hexagonal MnPtGa (space group P63/mmc) was studied in MACE-MPA-0 (a learned potential that was trained on PBE), at its own relaxed structure and not DFT's, where its average volume per atom equals 15.1 Å³/atom. Measurements on it find a volume of 15.08 Å³/atom (diffraction).
Within PBEsol, C16 Zr2Ni is found to have an average volume per atom of 17.7 Å³/atom. When it is measured, the volume is 18.47 Å³/atom (diffraction).
Within RPBE, hexagonal lanthanum sesquioxide is found to have an average volume per atom of 17.1 Å³/atom. Measurements on La2O3 (Ia-3) find a volume of 18.62 Å³/atom (diffraction).
Within optB88-vdW, A15 triniobium aluminide (space group Pm-3n) is found to have an average volume per atom of 17.5 Å³/atom.